Calculated properties

InGa$_{3}$Al$_{2}$N$_{6}$ [P3m1, No. 156], under biaxial strain of +2.25% in the (0001) plane | GGA-PBE | ε$_{zz}$ (z normal to the (0001) plane) -1.122 %
VTaSiGe [Pmmm] | PET-OMAD-S (machine-learned potential) | V/N 14.7 A^3/atom
Ga$_{2}$Al$_{2}$P$_{3}$As [Pm, No. 6] | rSCAN | hole effective mass (harmonic mean over directions) 0.248 m_e
fct CoPt | GGA-PBEsol | volumetric mass density 16.34 g/cm³ | average nearest-neighbor distance 2.623 Å | cell parameter a 2.654 Å | c lattice constant 3.664 Å | mean Co-site bond distance (CN = 12) 2.633 Å; vs measured: a = 2.691, c = 3.684 Å (diffraction); CoPt (phase not stated): density 15.7 g/cm³ (X-ray density)
Mg$_{2}$ZrTiO$_{6}$ [P4/mmm, No. 123] | rSCAN | computed band gap 1.70 eV
In$_{8}$Te$_{2}$Se$_{5}$S, atomically thin sheet, +1.5% in-plane uniaxial strain perpendicular to the shortest lattice vector | PBE+D3(BJ) | electron effective mass m* 0.18 m_e
SnSiO$_{4}$ [Cmmm, No. 65], under biaxial strain of -2% in the (001) plane | HSE06@PBE | computed band gap 4.40 eV
PdAuSn8 [C222] | GGA-PBE | volumetric mass density 8.129 g/cm³ | average nearest-neighbor distance 2.841 Å | cell parameter a 6.591 Å | unit cell dimension b 11.72 Å | c lattice constant 6.630 Å | mean Pd-site bond distance (CN = 8) 2.834 Å
Co$_{3}$NiSi$_{8}$ [Cmmm, No. 65], at 15 GPa | GGA-PBE | computed band gap 0.00 eV
Ga$_{6}$PAs$_{5}$ [P3m1, No. 156] | GFN1-xTB (tight binding) | V/N 23.7 A^3/atom
LaYAl$_{2}$O$_{6}$ [I-42m, No. 121], under biaxial strain of +2% in the (100) plane | GGA-PBE | hole effective mass (harmonic mean over directions) 0.975 m_e
Cd$_{3}$In$_{2}$SnO$_{8}$ [Cm, No. 8], under biaxial strain of +1.6% in the (010) plane, other dimensions fixed | PBE+D3 (remark: doubtful: the gap is so narrow that the bands may be crossed or inverted) | computed min. direct gap 0.266 eV
Ruddlesden-Popper Ba$_{3}$Zr$_{2}$S$_{7}$ [I4/mmm, No. 139], under biaxial strain of -2.4% in the (001) plane | GGA-PBE (remark: doubtful) | hole effective mass (harmonic mean over directions) 0.761 m_e
Ca2AlTaO6 [I4/m] | MACE-MPA-0 (machine-learned potential) | formation energy from the elements -3.22 eV/atom
Co$_{4}$HfZrSi$_{4}$ [Cmmm, No. 65], uniaxial strain ∥ [010]: -3% | GGA-PBE | V/N 13.3 A^3/atom
Ta$_{4}$V$_{3}$C$_{7}$ [R-3m, No. 166] | PET-MAD-S 1.6 (machine-learned potential) | bulk modulus B 241 GPa
HgMn2SSe2 [Imm2] | MACE-MPA-0 (machine-learned potential) | formation energy from the elements -0.36 eV/atom
KNdTe2 [R-3m] | GGA-PBEsol | net magnetic moment μ 0.75 μB per atom
titanium orthosilicate [F-43m, No. 216], using the SnSiO$_{4}$ cell parameters | B3LYP | computed min. direct gap 5.697 eV
La2Ni2I [P-6m2], -2.25% biaxial strain in the (11-20) plane | GGA-PBE | V/N 26.2 A^3/atom
LiLaBi$_{2}$O$_{7}$ [I-4m2, No. 119], using the LiLaNb$_{2}$O$_{7}$ cell parameters | DFT-LDA (remark: doubtful) | average DOS within approximately ±0.4 eV of the Fermi level 0.085 states/eV per atom
GaAlAs$_{2}$ [Cm, No. 8], under biaxial strain of +2% in the (001) plane | GFN1-xTB (tight binding) | ΔE vs. the undeformed cell 5.346 meV per atom | average in-plane normal stress (+ tensile, − compressive) 1.813 GPa
ZnAl$_{2}$SiN$_{4}$ [Pm, No. 6] | PET-OMat-S (machine-learned potential) | formation energy from the elements -1.08 eV/atom
NbHfPb$_2$O$_6$ [P4/mmm] | GGA-PBEsol | average DOS within approximately ±0.2 eV of the Fermi level 0.333 states/eV per atom